Computed values

compound  symmetry  system  theory  calculated bandgap [eV]  lab value
Ag₂Al(1 0 1) surface  P4/nmm, no. 129  11.1 Å thick film  r²SCAN  0.0  -
RbSb2Se4  P-1  (110) surface, 10.6 Å film  PBEsol+D3  1.3  -
Co₅Se₈(0 0 1) surface  F4̄3m, no. 216  14.5 Å thick film  PBEsol  0.0  -
MgScNiCu(1 1 0) surface  F4̄3m, no. 216  6.6 Å thick film  HSE06  0.0  -
MgTa2O6  C2/m  -  GW (G0W0@r2SCAN)  6.7  MgTa2O6 (P42/mnm): band gap 4.28 eV (absorption edge in optical transmission)
NiGaO₃  -  slab model of the (001) surface, ~9 Å thick ({0001} of the parent hexagonal lattice)  SCAN+rVV10  0.4  -
TaNiSi(101̄0) surface  P6̄2m, no. 189  21.2 Å thick film  HSE06  0.0  -
Cs₄Co₂SeS₃F₂  Cm, no. 8  -  DD-r2SCANH+SOC  2.2  -